{"formula": "GaNbSe4", "sg": "P2/m", "case": "-0.8% biaxial strain in the (100) plane", "xc": "PBE+D3(BJ)", "calculated energy gap [eV]": 0.00}
{"formula": "ordered LiCl₀.₅I₀.₅", "sg": "R3̄m", "xc": "GW (G₀W₀@PBE)", "calculated direct gap E_g,dir [eV]": 5.261}
{"formula": "RhCo", "sg": "P3m1", "case": "(0001) biaxial strain, ε_∥ = +2.4%, ε_⊥ = 0", "xc": "DFT (PBE)", "density of states N(E) averaged over approximately E_F ± 0.2 eV [states/eV per atom]": 1.396, "average v_F [10⁵ m/s]": 2.760, "spin polarisation of the electronic states near the Fermi level [%]": -10.97, "highest spin magnetic moment among all atomic sites [μB]": 1.764}
{"formula": "Mg3Zn2CdS3Se3", "sg": "P31m", "case": "-2.4% uniaxial strain along [0001]", "xc": "PBEsol+U", "hole effective mass (harmonic mean over directions) [m₀]": 0.375}
{"formula": "YAlO3", "sg": "R-3c", "case": "+2% biaxial strain in the (0001) plane, other dimensions held", "xc": "DFT (PBE)", "calculated direct gap E_g,dir [eV]": 4.798}
{"formula": "MoAl", "sg": "Cmmm", "xc": "DFT (r2SCAN)", "lowest zone-center optical phonon frequency (negative if imaginary) [1/cm]": 93.06}
{"formula": "BiSbTe₄", "sg": "P6̄m2", "xc": "PET-OMat-S (machine-learned potential)", "remark": "doubtful: it includes the strain energy of another functional's geometry", "ΔH_f [eV/atom]": 0.07}
{"formula": "Mn2NiCdSb2", "sg": "R3m", "case": "-1% biaxial strain in the (10-10) plane", "xc": "DFT (PBEsol)", "c-axis lattice parameter [Å]": 25.84, "calculated density [g/cm^3]": 7.324, "mean distance to the closest neighbouring atom [Å]": 2.561, "shortest Sb–neighbor distance in the first coordination shell [Å]": 2.466, "maximum distance from Sb to its first-shell neighbors [Å]": 2.968, "strain perpendicular to the (101̄0) plane [%]": 1.234}
{"formula": "Cd3Cu4O7", "sg": "Imm2", "xc": "DFT (PBEsol)", "ΔH_f [eV/atom]": -0.70}
{"formula": "zinc-blende AlAs", "case": "uniaxially strained by +4.5% along [001], zero transverse strain", "xc": "PBE+D3(BJ)", "static dielectric constant κ": 11.8, "lab value": "unstrained AlAs (zincblende, F-43m): static permittivity = 10.1 (298 K)"}
{"formula": "Hf4Co7Ge6", "sg": "Im-3m", "case": "at 7.5 GPa", "xc": "DFT (PBE)", "remark": "doubtful: the average over energy may be far from the value at the Fermi level itself, and can even change the other way", "density of states N(E) averaged over approximately E_F ± 0.4 eV [states/eV per atom]": 0.413}
{"formula": "LaScNb₂O₈", "sg": "I4̄", "xc": "mBJ", "calculated energy gap [eV]": 4.25}
{"formula": "Bi₂Te₂Se", "case": "two-dimensional crystal, isotropic in-plane strain of +0.8%", "xc": "PBE0@PBE", "calculated energy gap [eV]": 1.88}
{"formula": "ordered MgS₀.₅Se₀.₅", "sg": "P4̄m2", "xc": "DFT (PBEsol)", "calculated energy gap [eV]": 2.81}
{"formula": "ordered AlAs₀.₇₅Sb₀.₂₅", "sg": "P3m1", "xc": "AM05", "hole effective mass (harmonic mean over directions) [m₀]": 0.260}
{"formula": "SnGe4Te5", "sg": "Cm", "case": "-1.2% biaxial strain in the (001) plane", "xc": "DFT (PBE)", "hole effective mass (harmonic mean over directions) [m₀]": 0.158, "strain energy [meV/atom]": 2.152, "average in-plane stress (tensile positive) [GPa]": -0.967}
{"formula": "orthorhombic perovskite CaTiO₃", "case": "under biaxial strain of -1% in the (001) plane", "xc": "rigid-ion Morse (force field)", "strain energy [meV/atom]": 2.544, "average in-plane stress (tensile positive) [GPa]": -3.691}
{"formula": "LiScSTe", "sg": "Pmm2", "case": "under biaxial strain of -2% in the (001) plane", "xc": "DFT (PBEsol)", "calculated energy gap [eV]": 0.00}
{"formula": "In₂BiF", "sg": "P4/nmm", "case": "under biaxial strain of -0.8% in the (001) plane", "xc": "r²SCAN+rVV10", "density of states N(E) averaged over approximately E_F ± 0.2 eV [states/eV per atom]": 0.243}
{"formula": "ordered Sn₂.₅Ge₀.₅C₂", "sg": "R3m", "xc": "DFT-LDA", "volume per atom [Å³ per atom]": 17.1}
{"formula": "CoI2", "sg": "C2/m", "xc": "DFT (r2SCAN)", "magnetic moment [μ_B/atom]": 0.00}
{"formula": "ordered W₀.₅Mo₀.₅Se₂", "case": "two-dimensional crystal", "xc": "DFT (PBE)", "IP [eV]": 4.99}
{"formula": "TaInO₂", "sg": "P6̄m2", "xc": "DFT (PBEsol)", "remark": "doubtful", "average v_F [10⁵ m/s]": 4.434}
{"formula": "SrMn2As2", "sg": "P-3m1", "case": "+0.8% biaxial strain in the (0001) plane", "xc": "BLYP", "highest spin magnetic moment among all atomic sites [μB]": 3.964, "lab value": "unstrained SrMn2As2 (trigonal CaAl2Si2-type, P-3m1): ordered moment = 3.6 μB (for Mn, neutron diffraction)"}